Calculations on WSSe (space group P-3m1) (-1.2% uniaxial strain along [1-100]) with PBE+D3(BJ) yield a cell volume per atom of 18.4 Å³/atom. Experiment gives ZrO2 (Pbca) a = 10.086, b = 5.261, c = 5.091 Å (powder, time-of-flight neutron diffraction, on the paper's own axes). Experiment gives ZrO2 (monoclinic, P21/c) a density of 5.7 g/cm³ (given as specific gravity). With DFT-PBEsol, we obtain for ZrO2 (space group Pbca) a density of 5.161 g/cc, a mean nearest-neighbour (NN) spacing of 2.053 angstrom, a lattice constant a of 5.530 angstrom, a lattice constant b of 9.959 angstrom, a c-axis length of 5.759 angstrom and an average distance from the Zr site to its 6 nearest neighbors of 2.098 angstrom.